Simulation summary

TaNi7 [P-6m2]
functional: vdW-DF2
remark: doubtful: the average over energy may be far from the value at the Fermi level itself, and can even change the other way
D(E) averaged from about 0.2 eV below to about 0.2 eV above E_F: 1.315 states/eV per atom

Cu2BiMnSe4 [I-42m], with the lattice vectors of Cu2InMnSe4
functional: hybrid DFT (HSE06)
largest on-site spin moment: 4.213 Bohr magnetons

N [P-1], -1.5% uniaxial strain along [010]
functional: rev-vdW-DF2
remark: doubtful
hole effective mass m_h* harmonically averaged over directions: 5.070 m_0

Ga8P7Sb [I-42m]
functional: WC
theoretical lowest direct bandgap: 1.101 eV

Nb2Cr3Fe [R-3m]
functional: MACE-MPA-0 (machine-learned potential)
remark: without LO-TO splitting
highest optical phonon frequency at Γ: 273 cm⁻¹

ordered RbZn0.5Cd0.5As [P-4m2]
functional: PBEsol+D3(BJ)
D(E) averaged from about 0.2 eV below to about 0.2 eV above E_F: 0.060 states/eV per atom

Ti2MoGe6 [C222], +1% biaxial strain parallel to (001)
functional: hybrid DFT (HSE06)
cell volume per atom: 15.5 Å3/atom

IrMoO5 [Amm2], at 2 GPa
functional: DFT (r2SCAN)
maximum first-shell bond length around oxygen: 2.061 Å
dilatation ΔV/V: -0.922 %

VCrCo6 [P-6m2]
functional: hybrid DFT (HSE06)
D(E) averaged from about 0.2 eV below to about 0.2 eV above E_F: 0.501 states/eV per atom

Mg4HgTe5 [R-3m], at 2 GPa
functional: TASK
D(E) averaged from about 0.2 eV below to about 0.2 eV above E_F: 0.066 states/eV per atom

BaCaPb [Pnma], at a pressure of 3 GPa
functional: DFT (r2SCAN)
cell volume per atom: 35.6 Å3/atom

LuAu2 [P6/mmm], [0001] axis strained uniaxially by +3.6%
functional: vdW-DF-cx
remark: doubtful
strain energy per atom: 10.14 meV/atom

1T-niobium diselenide
functional: RPA@r2SCAN
ΔE_f: -0.90 eV atom⁻¹

α-quartz SiO2 [P3221]
functional: DFT (PBEsol)
theoretical energy gap: 5.72 eV
lab value: band gap 9.0 eV (quartz, approximate)

C14H24N2NiO15P4 [C2/c], +1% biaxial strain parallel to (001)
functional: rVV10
cell volume per atom: 9.5 Å3/atom
lab value: unstrained C14H24N2NiO15P4 (C2/c): volume 9.56 Å³/atom (293 K, diffraction)

AgInTeS [I2_12_12_1]
functional: HSE06@PBE
theoretical energy gap: 1.05 eV

ordered SnS0.25Se0.75 [C2/m], [001] axis strained uniaxially by -1.6%
functional: DFT (PBEsol)
cell volume per atom: 25.4 Å3/atom

Al7PAs6 [R3m], +2% biaxial strain in the (0001) plane, other dimensions held
functional: DFT-LDA
theoretical energy gap: 1.47 eV

C22H25Br2NO2S2Sn [P-1]
functional: optB88-vdW
remark: doubtful: it includes the strain energy of another functional's geometry
ΔE_f: -0.11 eV atom⁻¹

MnCoSn [I4mm]
functional: HISS
D(E) averaged from about 0.2 eV below to about 0.2 eV above E_F: 0.153 states/eV per atom
spin polarization near E_F: 37.97 %
largest on-site spin moment: 4.268 Bohr magnetons

HfTaMn2 [Cmmm]
functional: PBEsol+DMFT
largest persistent d-electron local moment in the paramagnet: 0.278 Bohr magnetons
instantaneous d-shell moment (maximum over sites): 1.829 Bohr magnetons
effective mass enhancement: 1.332

W2VSnSe8 [P3m1]
functional: PET-OMat-S (machine-learned potential)
remark: doubtful: it includes the strain energy of another functional's geometry
ΔE_f: -0.31 eV atom⁻¹

Sr2CN2H2 [P-3m1]
functional: PET-OMat-S (machine-learned potential)
G_H: 21.62 GPa
aggregate Young's modulus Y (VRH): 55.66 GPa
c11: 76.33 GPa
c12: 16.38 GPa
c13: 29.48 GPa
c33: 95.02 GPa

Pt6FeIr [P-3m1]
functional: DFT (r2SCAN)
magnetization M: 0.79 Bohr magnetons per atom

KSiO2H [Cmcm]
functional: DSH
theoretical energy gap: 9.59 eV

ordered MgSn0.5Si0.5N2 [I-4], -4.5% biaxial strain parallel to (001)
functional: GW (G₀W₀@r2SCAN)
theoretical energy gap: 3.89 eV

In7P4As3 [R3m], R3m order with 29% unlike pairs
functional: DFT (PBEsol)
ΔE_f: -0.19 eV atom⁻¹

Gd2CN2O2 [P-3m1], +0.8% biaxial strain parallel to (0001)
functional: DFT (PBEsol)
cell volume per atom: 14.4 Å3/atom

Y4CoCuPd [P2/m]
functional: SevenNet-l3i5 (machine-learned potential)
G_H: 15.32 GPa
aggregate Young's modulus Y (VRH): 42.26 GPa
Poisson's ratio (Voigt–Reuss–Hill average): 0.379
longitudinal sound velocity v_l (polycrystalline): 3.647 km/s
transverse wave speed c_T in a polycrystalline solid: 1.608 km/s
θ_D from elastic constants: 188.9 K

KAsZr2O6 [Amm2], at a pressure of 6 GPa
functional: DFT (r2SCAN)
length of lattice vector a: 8.137 Å
unit-cell edge length b: 5.691 Å
lattice constant c: 5.899 Å
density: 4.771 g/cm^3
mean nearest-neighbour distance: 2.039 Å
average distance from the Zr site to its 6 nearest neighbors: 2.079 Å

Mn2Ga2S5 [P-3m1], treated as non-magnetic
functional: vdW-DF-C09
remark: doubtful: it includes the strain energy of another functional's geometry
ΔE vs. FM start: 481.4 meV per Mn atom

TiSSe, sheet
functional: GFN1-xTB (tight binding)
remark: without LO-TO splitting
highest optical phonon frequency at Γ: 307 cm⁻¹